Crystal, Symmetry, System, experiment, Method, Remark, V/N [Å^3/atom]
Ba2TaGeO6, P4/mmm, -, -, r²SCAN, -, 14
InSe, P6_3mc, -, -, PET-OMat-S+D3(BJ) (machine-learned potential), -, 29
Hf5MoNi4, P4/mmm, -, -, SevenNet-l3i5 (machine-learned potential), -, 17
MoFe2Pt3, P4/mmm, -0.8% biaxial strain in the (001) plane, -, PBEsol, -, 14
TaCo, P4/mmm, -, -, OFR2, -, 14
Mo2SnS6, P-3m1, -, -, r2SCAN+rVV10, -, 20
C4Cl6, C2/m, -, -, r2SCAN+D3(BJ), -, 25
In3Al4As4Sb3, R3m, -, -, r²SCAN, -, 28
Hf4Ru3Zn, P4/mmm, at 2 GPa, -, r2SCAN+SOC, -, 17
Y2ScAlO6, R-3, -, -, PBEsol, -, 11
SeBr3, Cm, at 3 GPa, -, PET-OMat-S+D3(BJ) (machine-learned potential), -, 27
CrAu3, Pm-3m, -1% biaxial strain in the (001) plane, -, r²SCAN, -, 17
Ti2MnIr2PdAl2, P-4m2, -, -, PBEsol, -, 14
TiAuTl2, P4/mmm, -, -, LAK, -, 22
Pb2ZrTiO6, Pmm2, -, -, PBEsol, -, 14
Pd5Pt, P-62m, -, -, HSEsol, -, 15
V3Ag, Pm-3m, -, -, r2SCAN+rVV10, -, 14
B20 MnGe, -, -2% biaxial strain in the (111) plane, -, PBEsol, -, 12
Be2Zn5S7, R3m, -, -, PET-MAD-S 1.6 (machine-learned potential), -, 18
cubic inverse perovskite Sr3SiO, -, -, Sr3SiO (Pnma): volume = 25.54 Å³/atom (diffraction), revTPSS, -, 26
V3S2Se4, P3m1, -, -, rev-vdW-DF2, -, 19
Ga2AsBi, I-42d, at 3 GPa, -, PET-OMAD-S (machine-learned potential), -, 25
SrGaTaSe5, C2/c, -, -, mBEEF, -, 27
Co2RuNi2Al5, P4mm, -, -, SevenNet-l3i5 (machine-learned potential), -, 12
CaInBr6, Fm-3m, -, -, PBEsol, -, 41
MoNi5, P-62m, at 15 GPa, -, EAM (force field), -, 11
BaFe3O4, Cmmm, -, -, PET-OMat-S (machine-learned potential), doubtful: it relaxed to a cell whose proportions differ from the given one's by over 8%, 16
Mg3Hg4Se2Te5, R3m, -, -, PET-MAD-S 1.6 (machine-learned potential), -, 33
SrAg3, P6_3/mmc, -, -, LDA, -, 22
Cd2Zn5S7, R3m, -, -, PBEsol, -, 21
Pt2Ge3Se5, R-3m, -, -, PET-MAD-S 1.6 (machine-learned potential), -, 20
NbMoAl6, P4/mmm, -, -, r2SCAN+SOC, -, 15